hybrid DFT (HSE06) run on Mg2BN2Br (C2/c) finished: computed least direct gap = 5.09 eV
hybrid DFT (HSE06) run on BaCa2MgSi2O8 (P-3) finished: computed least direct gap = 7.06 eV
hybrid DFT (HSE06) run on Y2Zr8O19 (P-4m2) finished: computed least direct gap = 3.84 eV, computed band gap with spin-orbit coupling = 3.67 eV [measured: Zr0.8Y0.2O1.9 (alloy, Fm-3m): optical gap 6.0 eV (direct allowed transition fit; aerosol-assisted CVD film, Tauc plot)]
HSEsol run on Sr2CdTeO6 (P2_1/c) finished: computed least direct gap = 3.78 eV, density = 6.36 g/cm³, energy above competing phases = -30 meV/atom [measured: band gap 3.8 eV (powder, diffuse reflectance)]